Simulation summary

## ZrMo2VSi4 (Pmm2)
optPBE-vdW results
remark: doubtful: it includes the strain energy of another functional's geometry
formation energy: -0.2 eV per atom

## CaZnGe (P63/mmc)
PET-MAD-S 1.6 (machine-learned potential) results
lowest optical phonon at the zone centre (negative if imaginary): 54.11 cm⁻¹

## InGaAl4P6 (P3m1), -1% biaxial strain parallel to (0001)
r²SCAN results
computed band gap: 1.3 eV

## CaPtAsN (P4/nmm)
PBEsol results
formation energy: -0.6 eV per atom

## ordered MgS0.6Se0.4 (Cm), -1.2% biaxial strain parallel to (001)
DD-PBE0 results
computed smallest direct gap: 4.567 eV

## ordered HgS0.5Se0.25Te0.25 (I-4)
PET-MAD-S 1.6 (machine-learned potential) results
bulk modulus: 48 GPa

## CO2 (Pnma)
r²SCAN+D3(BJ) results
remark: doubtful
volume: 14 Å³ per atom
experiment: CO2 (Pa-3): volume 14.82 Å³/atom (150 K, diffraction)

## YPdAgGe2 (I-4m2)
r²SCAN results
remark: without LO-TO splitting
highest zone-center phonon: 277 cm⁻¹

## NaCaCdP (F-43m)
HSEsol results
volume: 23 Å³ per atom

## In5AlP6 (P3m1)
mTASK results
computed band gap: 2.2 eV

## InSnSb2 (R-3m)
AM05 results
mean Fermi velocity: 9.755 10⁵ m/s

## 4H hexagonal Ag, +1% biaxial strain parallel to (0001)
optB88-vdW results
lowest optical phonon at the zone centre (negative if imaginary): 50.82 cm⁻¹

## antifluorite Mg2Si
AM05 results
volume: 21 Å³ per atom
experiment: volume 21.34 Å³/atom (diffraction)

## InB3AsBi3 (Amm2)
HSE06 results
formation energy: 0.6 eV per atom

## La2LiCuSi2 (P-6m2)
LDA results
density of states within about 0.2 eV of the Fermi level: 0.228 states/eV per atom

## orthorhombic LaYO3, -1.2% biaxial strain parallel to (001)
r²SCAN results
remark: without LO-TO splitting
highest zone-center phonon: 618 cm⁻¹